Calculations on Si2C3 (No. 119) (-2.4% axial strain in the [001] direction) with Tersoff (force field) yield an energy relative to the unstrained cell of 7.760 meV/atom and a uniaxial stress, positive in tension of -11.02 GPa.
With PBEsol, we obtain for Ba4HfO6 (barium hafnium oxide) (No. 167) a calculated band gap of 3.03 eV.
With Tersoff (force field), we obtain for SiGe (No. 166) (biaxially strained by -1% in the (11-20) plane) a lowest optical phonon at the zone centre (negative if imaginary) of 123.5 cm⁻¹.
In experiments on PbTiO3 (P4mm), the volume is 12.67 Å³/atom (158 K, diffraction). Calculations on tetragonal PbTiO3 (P4mm) with r2SCAN yield a volume of 13.2 Å³/atom.